Simulation summary

compound & symmetry & lab value & method & mean atomic volume [Å^3/atom] \\
\hline
SrRu2O4 & P-1, triclinic & - & r²SCAN & 13.0 \\
CrF2 & P21/c & volume 12.96 Å³/atom (diffraction) & r2SCAN+U & 13.1 \\
SrZr2VN5 & Pnma & - & r²SCAN & 12.3 \\
Ag4O(NO3)2 & P-4n2 & - & HSE06 & 17.3 \\